DFT results

We ran EAM (force field) on PtPd3Fe4 (space group I4/mmm) and found that its atomic volume is 13 Å³ per atom. We ran HSE on Pb₂Cd₂SeTe₃ (space group I4/mmm) and found that its density of states within about 0.2 eV of the Fermi energy is 0.139 states/eV per atom. We ran SevenNet-l3i5 (machine-learned potential) on Y6AsS4 (space group Cmcm) and found that its heat of formation is -1.7 eV atom⁻¹. We ran r²SCAN on LaCuAg₃Si₂ (space group Amm2) (-1.5% biaxial strain in the (001) plane) (remark: doubtful) and found that its strain energy is 3.152 meV atom⁻¹. When tin dioxide (SnO₂) (space group Ama2) is calculated with GGA-PBEsol, the strong-absorption edge at α = 10 × 10⁴ cm⁻¹ is 2.913 eV, the R(589 nm) is 10.79 %, the refractive index at 589 nm is 1.978, the extinction coefficient κ (λ = 589 nm) is 0.000 and the refractive index at 193 nm is 1.648. Measurements on SnO2 (P42/mnm) find a refractive index of 2 (mean index). When PbSn₂Se₂Te (space group P3m1) is calculated with PET-OMAD-S (machine-learned potential), the bulk modulus B is 47 GPa. We ran r²SCAN on LaHfSbO₆ (space group P312) (+0.5% biaxial strain in the (11-20) plane) and found that its unit-cell parameter a is 5.397 Å, its cell length c is 5.173 Å, its density ρ is 6.842 g/cm^3, its average nearest-neighbor distance ⟨d_NN⟩ is 2.056 Å, its shortest center-to-vertex distance in the Sb coordination polyhedron is 1.992 Å and its longest Sb bond length in the first coordination shell is 1.996 Å. When C₁₂H₁₄Cl₂N₂O₈ (space group P1̄) (at 3 GPa) is calculated with r2SCAN+rVV10, the atomic volume is 9 Å³ per atom. Measurements on C12H14Cl2N2O8 (P-1) at ambient pressure find a volume of 10.17 Å³/atom (120 K, diffraction). When Fr3KBr4 (space group Cmmm) is calculated with r²SCAN, the effective mass of electrons is 0.36 m₀. We ran HSE on CoCuO4 (space group Cmmm) (on the lattice of IrCuO4) and found that its calculated energy gap is 0.0 eV. We ran GGA-PBEsol on L12 Ni₃Au and found that its lowest ω_opt(Γ) (< 0 if imaginary) is 141.7 cm^-1. We ran r²SCAN on Mn₂Pt₁₀AsP (space group I4/mmm) (spins alternating (101) planes) and found that its net magnetization is 0.0 μ_B/atom. When CsGeSb (space group P6₃mc) is calculated with PBEsol+D3(BJ), the heat of formation is -0.3 eV atom⁻¹. When MgY₅Mn₃Ni₃ (space group Imm2) is calculated with HISS, the calculated energy gap is 0.0 eV. We ran SevenNet-0 (machine-learned potential) on Sc₂TiN₃ (space group I4/mmm) and found that its atomic volume is 11 Å³ per atom. When Fe₈Au (space group Immm) (spins alternating (001) planes) is calculated with HSE (remark: doubtful: it includes the strain energy of another functional's geometry), the total energy with respect to the ferromagnetically initialised solution is 689.0 meV per Fe atom. We ran HSE on Mo₃Ru₂Ni (space group P6̄m2) (remark: doubtful: the reference from which the result counts may be unsound) and found that its heat of formation is 0.2 eV atom⁻¹. We ran HSE on CoAg (space group R-3m) (no spin) (remark: doubtful: it includes the strain energy of another functional's geometry) and found that its ΔE vs. the FM-initialized calculation is 1698 meV per Co atom. When KCrS₂O₈ (space group P3̄) is calculated with DD-r2SCANH, the calculated energy gap is 7.4 eV. When C₁₁H₆ClO₃P (space group P1̄) (at 1.5 GPa) is calculated with rVV10, the lowest ω_opt(Γ) (< 0 if imaginary) is 46.10 cm^-1. When C₆H₈N₃S₅Re (space group P1̄) is calculated with HSE06+D3(BJ) (remark: without LO-TO splitting), the maximum zone-center phonon frequency (no LO-TO splitting) is 3575 cm^-1. We ran SevenNet-l3i5 (machine-learned potential) on TaMoSi₃C₅ (space group R3m) and found that its atomic volume is 12 Å³ per atom. We ran B3PW91 on rock-salt strontium oxide and found that its atomic volume is 17 Å³ per atom. Experimentally, it has a volume of 17.01 Å³/atom (diffraction). We ran PET-OMAD-S (machine-learned potential) on CuAsSe₄ (space group C2/m) and found that its atomic volume is 20 Å³ per atom.